First-principles data

Crystal & Space group & Case & Theory & Remark & Calculated Eg (direct) [eV] & measured \\
\hline
Al2PSb & P3m1 & (11-20) surface, 4.1 Å film & HSEsol & - & 2.505 & - \\
Ge2SSe & P21/m & sheet, 1 layer & HSE06@PBE & - & 1.802 & bulk Ge2SSe (alloy, Pnma): smallest direct gap 1.38 eV (polarised absorption and photoreflectance) \\
InAl2P3 & - & (010)-oriented film, ~12 Å thick ({110} of the parent cubic lattice) & RPBE & - & 1.757 & - \\
1T-HfSe2 & P-3m1 & sheet, 3 layers & PBE+D3(BJ) & - & 1.393 & bulk HfSe2 (1T, P-3m1): smallest direct gap 2.02 eV (reflectivity) \\
ZrO2 & P42/nmc & (100) surface, 9.0 Å film & r²SCAN+rVV10 & - & 3.549 & ZrO2 (tetragonal, P42/nmc): smallest direct gap 5.87 eV (film, nanostructure, 5 nm layers in Al2O3 nanolaminate, Al2O3 absorption subtracted, optical transmission and reflection) \\
Ga2AlAs2Sb & No. 44 & (010) facet, 8.3 Å thick film & DFT-PBEsol & - & 0.916 & - \\
ordered Cd0.2Zn0.8Se & No. 119 & (100) facet, 6.1 Å thick film & vdW-DF-cx & - & 1.990 & Cd0.2Zn0.8Se (alloy, zincblende, F-43m): band gap 2.37 eV (film, 300 K, spectroscopic ellipsometry) \\
wurtzite cadmium telluride & No. 186 & (10-10) facet, 11.9 Å thick film & HSE03 & - & 1.881 & CdTe (wurtzite, P63mc): band gap 1.53 eV (nanostructure, micro-photoluminescence) \\
AlNO4 & No. 82 & (100) facet, 4.6 Å thick film & DFT-PBE & - & 3.151 & - \\
SrLi4CTe & R3m & (11-20) surface, 10.6 Å film & hybrid DFT (HSE06) & doubtful: the cells may differ in a second way, such as a distortion that only some of them made, so their differences needn't come from the stated change & 0.510 & - \\
ordered Zr0.5Hf0.5Se2 & No. 119 & (100) facet, 5.3 Å thick film & hybrid DFT (HSE06) & - & 1.682 & - \\
Ga2AlSb3 & Imm2 & - & DFT-PBE & - & 0.201 & - \\